β-tin (I4_1/amd), under biaxial strain of +1% in the (110) plane by PET-OMAD-S (machine-learned potential) => volume 27.1 Å³/atom [expt.: unstrained Sn (I41/amd): volume 27.06 Å³/atom (298 K, diffraction)]
Ga5AlN4P2 (P3m1) by DFT-PBEsol => elastic constant C33 272.7 GPa, elastic constant C44 59.04 GPa, Poisson's ratio (Hill average) 0.281, Vickers hardness (empirical estimate) 10.32 GPa, longitudinal speed of sound in a polycrystal 6.752 km/s, transverse speed of sound in a polycrystal 3.724 km/s
LaPtAs (I41md), +3% biaxial strain in the (110) plane by DFT (r2SCAN) => strain normal to the (110) plane -2.891 %
Hf2ZrGa3 (Cmmm), under biaxial strain of +1.5% in the (001) plane by MACE-MPA-0 (machine-learned potential) (remark: without LO-TO splitting) => highest zone-center phonon 176 cm-1
Mg2CdHgS2Se2 (Pmm2) by DFT-PBEsol => electron effective mass 0.14 m_e
In3S (R-3m) by PBEsol+D3(BJ) (remark: doubtful: it includes the strain energy of another functional's geometry) => formation energy -0.24 eV/atom
rock-salt SnSe (Fm-3m), -1.5% uniaxial strain along [111] by DFT-PBEsol => lattice constant a 5.932 Å, density 6.291 g/cm³, mean distance to the nearest neighbour 2.966 Å, shortest distance from Se to its first shell of neighbours 2.966 Å, longest distance from Se to its first shell of neighbours 2.966 Å, mean transverse strain 0.537 % [expt.: unstrained SnSe (cF8, Fm-3m): a = 6.02 Å; unstrained SnSe (orthorhombic distorted rock salt, Pnma): density 6.18 g/cm³ (300 K)]
LaPdCuZn (R3m), under biaxial strain of -1.2% in the (11-20) plane by mBEEF => density of states within about 0.2 eV of the Fermi level 0.553 states/eV per atom, mean Fermi velocity 5.247 10⁵ m/s
Ca4MgTe5 (Immm), under biaxial strain of +2% in the (001) plane by DFT (LDA) => volume 30.3 Å³/atom
IrPtGe (F-43m) by SCAN => theoretical band gap 0.00 eV
TiCd2 (P6/mmm) by MS2 => volume 19.2 Å³/atom
InAl4SbAs4 (R3m), under biaxial strain of +1% in the (11-20) plane by DFT-PBEsol => lowest optical phonon at the zone centre (negative if imaginary) 36.72 cm⁻¹